GaV₆TmGe₅ (P-6m2)
functional: DFT-PBE
cell volume per atom: 16 Å^3/atom

InCd₂AgSe₄ (Cm)
functional: MACE-MPA-0 (machine-learned potential)
cell volume per atom: 30 Å^3/atom

GeSi7C8 (P3m1), -1.5% uniaxial strain along [0001]
functional: PET-OMAD-S (machine-learned potential)
cell volume per atom: 10 Å^3/atom

TaMo3S7Te (Cm)
functional: vdW-DF-cx
cell volume per atom: 19 Å^3/atom

SnGe₂SeTe₂ (Imm2), (001) in-plane biaxial strain of +1.2%
functional: DFT-PBE
cell volume per atom: 29 Å^3/atom

TbAs (Fm-3m), -0.75% biaxial strain in the (001) plane
functional: SevenNet-0 (machine-learned potential)
cell volume per atom: 25 Å^3/atom
experimental value: unstrained TbAs (Fm-3m): volume = 24.69 Å³/atom (diffraction)

trigonal BaSi₂
functional: DFT-PBE
cell volume per atom: 26 Å^3/atom
experimental value: volume = 25.20 Å³/atom (diffraction)

Al₂CuNi (R3m)
functional: PET-OMat-S (machine-learned potential)
cell volume per atom: 13 Å^3/atom

ZnCd₂Te₃ (P3m1)
functional: MACE-MPA-0 (machine-learned potential)
cell volume per atom: 34 Å^3/atom

CaCu5-type Cu₅Sr, (0001) in-plane biaxial strain of +1.5%
functional: PET-OMat-S (machine-learned potential)
cell volume per atom: 16 Å^3/atom
experimental value: unstrained Cu5Sr (P6/mmm): volume = 16.21 Å³/atom (diffraction)

TaSiC₂ (P6₃mc)
functional: PET-MAD-S 1.6 (machine-learned potential)
cell volume per atom: 12 Å^3/atom

Y2NiRuO6 (P21/c)
functional: PBE+U
cell volume per atom: 12 Å^3/atom

Al₂Ga₃In₃N₈ (Cm), (100) in-plane biaxial strain of +1.5%
functional: DFT-PBE
cell volume per atom: 13 Å^3/atom

wurtzite ZnSe (P63mc)
functional: PBE+D3(BJ)
cell volume per atom: 23 Å^3/atom
experimental value: volume = 22.39 Å³/atom (diffraction)

TaHfC₂ (P4/mmm)
functional: DFT-r2SCAN
cell volume per atom: 12 Å^3/atom

hexagonal MgCsCl₃, under uniaxial strain of -0.75% in the [0001] direction
functional: PET-MAD-S 1.6 (machine-learned potential)
cell volume per atom: 28 Å^3/atom

Li2PbGa (P4/mmm)
functional: SCAN
cell volume per atom: 19 Å^3/atom

ordered Si₀.₅Ge₀.₅ (Cm)
functional: GFN1-xTB (tight binding)
cell volume per atom: 23 Å^3/atom

PbGa₂MnO₆ (R-3), under 3 GPa pressure
functional: DFT-PBEsol
cell volume per atom: 12 Å^3/atom

Sn₂Cu₃Ni₃ (R3m), under 3 GPa pressure
functional: DFT-PBEsol
cell volume per atom: 13 Å^3/atom

rutile SnO2 (P42/mnm), +0.8% biaxial strain in the (001) plane
functional: PBE+D3(BJ)
cell volume per atom: 13 Å^3/atom
experimental value: unstrained SnO2 (P42/mnm): volume = 11.92 Å³/atom (diffraction)

Ti₂CoRuSi₈ (P2/m)
functional: DFT-PBE
cell volume per atom: 15 Å^3/atom

ordered In₀.₂₅Ga₀.₇₅N (P3m1), (0001) in-plane biaxial strain of +0.5%
functional: DFT-PBEsol
cell volume per atom: 12 Å^3/atom

ordered HfSi₀.₇₅Ge₀.₂₅ (P2/m)
functional: PET-MAD-S 1.6 (machine-learned potential)
cell volume per atom: 18 Å^3/atom